First-principles data

Task: estimate the GW (G0W0 from PBE) result for Mg2SSe (space group R-3m) (+1% biaxial strain in the (0001) plane).
Answer: computed smallest direct gap 4.022 eV

Task: estimate the rSCAN result for LiGaSe2 (space group P-4m2) (on the lattice of LiGaS2).
Answer: computed smallest direct gap 2.368 eV
Measurements on LiGaSe2 (Pna21) find a band gap of 3.66 eV (at 80 K, from the optical absorption edge, on a single crystal).

Q: What does HSE06 give for Cu2HgGeS2Te2 (space group Fmm2) (remark: doubtful)?
A: The computed smallest direct gap is 0.635 eV.

Task: estimate the HSE06 result for SrAg2Te2 (space group P-3m1) (on the lattice of CaAg2Te2).
Answer: computed smallest direct gap 1.860 eV

Task: estimate the HLE16 result for Te2SeSO8 (space group Cm).
Answer: computed smallest direct gap 3.372 eV

Task: estimate the AM05 result for ordered Mg0.2Zn0.8Se0.4Te0.6 (space group R3m) (+2% uniaxial strain along [1-100]).
Answer: computed smallest direct gap 0.542 eV

Task: estimate the r²SCAN+rVV10 result for Mg4Hg3S6Se (space group R3m) (at 1 GPa).
Answer: computed smallest direct gap 0.609 eV

Q: What does HSE06 give for ordered Ga0.2Al0.8N (space group I4/m) (+1.5% uniaxial strain along [001])?
A: The computed smallest direct gap is 5.164 eV.

Task: estimate the optB88-vdW result for Cs3Bi3Te2SSe3 (space group Cm).
Answer: computed smallest direct gap 1.100 eV

Q: What does HISS give for MoSiGe (space group P3212)?
A: The computed smallest direct gap is 1.177 eV.

Task: estimate the DD-r²SCANH result for r-boron nitride (space group R3m).
Answer: computed smallest direct gap 7.255 eV
In the lab, BN (hexagonal (layered), P63/mmc) shows a smallest direct gap of 6.42 eV (film, 300 K, photocurrent excitation spectroscopy).

Q: What does sX-LDA give for xenotime-type lutetium orthophosphate (+3% uniaxial strain along [001])?
A: The computed smallest direct gap is 7.556 eV.
Experiment gives unstrained LuPO4 (I41/amd) a band gap of 8.27 eV (approximate value).

Task: estimate the HSE03 result for lead tetroxide (Pb3O4) (space group Pbam).
Answer: computed smallest direct gap 2.358 eV

Q: What does r²SCAN+D3(BJ) give for YGaSe3 (space group R3m)?
A: The computed smallest direct gap is 0.617 eV.

Q: What does evGW0@PBEsol give for K2NaYI6 (space group R3)?
A: The computed smallest direct gap is 6.030 eV.

Q: What does r2SCAN give for Sn2HfSiO8 (space group Cmmm) (on the lattice of Sn2GeSiO8)?
A: The computed smallest direct gap is 3.803 eV.

Q: What does HSE06 give for GaAlBN3 (space group Imm2)?
A: The computed smallest direct gap is 4.689 eV.

Q: What does HSE06 give for YRhH6 (space group R-3m)?
A: The computed smallest direct gap is 2.977 eV.

Q: What does HSE06 give for NbFeSb (space group F-43m) (-3% biaxial strain in the (001) plane, other dimensions held)?
A: The computed smallest direct gap is 2.144 eV.

Q: What does HISS give for β-carborundum (+4.5% biaxial strain in the (111) plane, other dimensions held)?
A: The computed smallest direct gap is 5.987 eV.
Experiment gives unstrained SiC (3C, F-43m) a smallest direct gap of 6.0 eV (298 K).

Q: What does SCAN+rVV10 give for CuCd2GaTe4 (space group I-42m)?
A: The computed smallest direct gap is 0.550 eV.

Q: What does HSE06 give for V2MoO8 (space group Cmm2) (+2% uniaxial strain along [001], other dimensions held) (remark: doubtful: it relaxed to a cell whose proportions differ from the given one's by over 8%)?
A: The computed smallest direct gap is 3.129 eV, the energy relative to the unstrained cell is 0.155 meV/atom and the uniaxial stress, positive in tension is 0.120 GPa.

Task: estimate the rVV10 result for Na2HgO2 (space group I4/mmm) (-1% uniaxial strain along [100]).
Answer: computed smallest direct gap 1.701 eV

Task: estimate the r2SCAN result for ordered Cd0.2Zn0.8Se0.8Te0.2 (space group R3m) (-0.8% biaxial strain in the (11-20) plane).
Answer: computed smallest direct gap 0.243 eV

Q: What does r²SCAN0 give for Cs3RbAu2P2 (space group Pm) (+3% biaxial strain in the (001) plane)?
A: The computed smallest direct gap is 2.309 eV.

Task: estimate the r²SCANh result for SnSi5 (space group I-4m2).
Answer: computed smallest direct gap 0.979 eV

Q: What does DD-r²SCANH give for K2Na2GeO4 (space group C2/m)?
A: The computed smallest direct gap is 3.590 eV.

Q: What does HSE06 give for ordered AuGa0.5Al0.5Se2 (space group I-42m)?
A: The computed smallest direct gap is 0.391 eV.

Q: What does PBEsol give for Cs5H4F (space group R-3m)?
A: The computed smallest direct gap is 2.367 eV.

Task: estimate the HSE06 result for Cu2CdGeSeTe3 (space group Cm) (+0.75% biaxial strain in the (001) plane).
Answer: computed smallest direct gap 0.697 eV, energy relative to the unstrained cell 0.604 meV/atom and mean in-plane stress, positive in tension 0.469 GPa

Task: estimate the PBEsol result for Na2AgAs (space group Cmcm) (on the lattice of Na2AgSb).
Answer: computed smallest direct gap 0.686 eV

Q: What does HSE06 give for MgCd2S3 (space group P-3m1) (+3% biaxial strain in the (0001) plane)?
A: The computed smallest direct gap is 2.492 eV.